Calculated properties

compound; symmetry; system; functional; volume per atom [Å³ per atom]; experimental value
FePtPdNi; Pmmm; -2.4% biaxial strain in the (010) plane; PET-OMat-S (machine-learned potential); 12.9; -
InSc₂; P6₃/mmc; -; PBEsol; 22.3; -
GaIn₂S₄; P3m1; -; PBE+D3(BJ); 23.9; -
Al₄As₃P; P4̄3m; -; r²SCAN; 22.3; -
Ge2Ga2S5; P-3m1; -; rev-vdW-DF2; 19.3; -
aluminum antimonide (AlSb); Cmcm; uniaxially strained by +3% along [010]; PBEsol; 23.3; unstrained AlSb (F-43m): volume 28.86 Å³/atom (diffraction)
Mg₂SSe; P3m1; uniaxially strained by +1% along [0001]; SevenNet-l3i5+D3(BJ) (machine-learned potential); 24.1; -
face-centered cubic molybdenum; -; -; SCAN; 15.8; Mo (Im-3m): volume 15.59 Å³/atom (diffraction)
TaNb3P4; Pm; +1% uniaxial strain along [001]; PBE; 17.3; -
Al₂In₃BN₆; Cm; -; AM05; 12.1; -
Ga₄PAsSb₂; Cm; -; PBE; 25.9; -
Cd₂Mg₂SeTe₃; R3m; -; SCAN; 32.4; -